{"compound": "Mg2Ir5CoB2", "space_group": "P4/mbm, #127", "system": "neutral vacancy on the iridium sublattice (4-fold site), 40-atom supercell", "method": "r2SCAN", "mean radial displacement of the defect's first coordination shell (positive outward) [Å]": 0.037, "maximum atomic displacement in the host lattice [Å]": 0.124}
{"compound": "cubic perovskite BaFeO3", "method": "PBEsol", "magnetization M [Bohr magnetons per atom]": 0.70, "measured": "saturation moment per atom 0.7 μB (cubic perovskite, powder, in a saturating field, magnetisation)"}
{"compound": "(11-20) Rh4Co surface", "space_group": "R-3m, #166", "system": "5.3 Å thin film", "method": "r2SCAN", "work function [eV]": 4.54}
{"compound": "ordered Mg1.5Zn0.5SnO3", "space_group": "Pm, #6", "system": "neutral vacancy on the tin sublattice (site 1 of 2), 24-atom supercell", "method": "GW (G₀W₀@PBE)", "calculated ε(lowest unoccupied) − ε(highest occupied) [eV]": 1.610}
{"compound": "Sc5PS4", "space_group": "Immm, #71", "system": "neutral sulfur interstitial, 30-atom supercell, elemental reference states", "method": "PBEsol", "energy of formation [eV]": 3.02}
{"compound": "ordered CuAlSe1.5Te0.5", "space_group": "C2, #5", "system": "selenium-site bismuth (site 2 of 2), 1 out of 12", "method": "r2SCAN+SOC", "remark": "doubtful: it includes the strain energy of another functional's geometry", "substitution energy E_sub [eV]": 2.63}
{"compound": "NbPd3Au5", "space_group": "Imm2, #44", "method": "PET-OMAD-S (machine-learned potential)", "average volume per atom [Å³/atom]": 16.1}
{"compound": "Ba2CuO3", "space_group": "Immm", "system": "Be substituting for Cu, 1 in 5", "method": "r2SCAN+SOC", "remark": "doubtful: it includes the strain energy of another functional's geometry", "substitution energy E_sub [eV]": -2.92}
{"compound": "(110) ordered CoIn0.2Al0.8 surface", "space_group": "P4/mmm, #123", "system": "4.0 Å thin film", "method": "HSE06", "magnetization M [Bohr magnetons per atom]": 0.76}
{"compound": "Li2ZnSiS4", "space_group": "C2", "method": "r2SCAN", "photon energy at which the absorption coefficient reaches 10 μm⁻¹ [eV]": 4.713, "reflectance R at λ = 589 nm [%]": 15.09, "index of refraction at 589 nm": 2.270, "k at 589 nm": 0.000, "index of refraction at 193 nm": 2.425, "k at 193 nm": 1.661}
{"compound": "(110) In2HfCl2Br4 surface", "space_group": "C2/m, #12", "system": "11.7 Å thin film", "method": "r2SCAN", "E_vac − E_VBM [eV]": 6.52}
{"compound": "MgInF5", "space_group": "C2/c, #15", "system": "neutral vacancy on the fluorine sublattice (site 1 of 3), 28-atom supercell", "method": "r2SCAN", "mean radial displacement of the defect's first coordination shell (positive outward) [Å]": 0.031, "maximum atomic displacement in the host lattice [Å]": 0.280}